First-principles data

Q: What does r2SCAN meta-GGA give for ZrVP in Pnma?
A: The B is 186 GPa, the G is 115 GPa and the Young's modulus is 286 GPa.

Q: What does r2SCAN meta-GGA give for LiHCl₂ in Pmn2₁, orthorhombic?
A: The B is 14 GPa, the G is 12 GPa and the Young's modulus is 28 GPa.

Q: What does r2SCAN+rVV10 give for rock-salt scandium antimonide in Fm3̄m, cubic?
A: The B is 73 GPa, the G is 42 GPa and the Young's modulus is 106 GPa.
When it is measured, the bulk modulus is 58 GPa (powder, synchrotron X-ray diffraction under pressure).

Q: What does r2SCAN+rVV10 give for SrCaTi₂O₆ in Pmc2₁, orthorhombic?
A: The B is 168 GPa, the G is 98 GPa and the Young's modulus is 246 GPa.

Task: estimate the r2SCAN meta-GGA result for AgZnAl in Pnma.
Answer: B 98 GPa, G 57 GPa and Young's modulus 143 GPa

Q: What does r2SCAN meta-GGA give for MnOs in Pm3̄m, cubic?
A: The B is 260 GPa, the G is 140 GPa and the Young's modulus is 355 GPa.

Task: estimate the r2SCAN meta-GGA result for InTi4N3 in P-6m2.
Answer: B 202 GPa, G 141 GPa and Young's modulus 344 GPa

Task: estimate the r2SCAN meta-GGA result for CsRb₂LuF₆ in Pc, monoclinic.
Answer: B 32 GPa, G 10 GPa and Young's modulus 28 GPa

Q: What does r2SCAN meta-GGA give for CuSiPS in Pca21?
A: The B is 95 GPa, the G is 51 GPa and the Young's modulus is 129 GPa.

Task: estimate the r2SCAN meta-GGA result for Li3NbO4 in Cmcm.
Answer: B 61 GPa, G 21 GPa and Young's modulus 58 GPa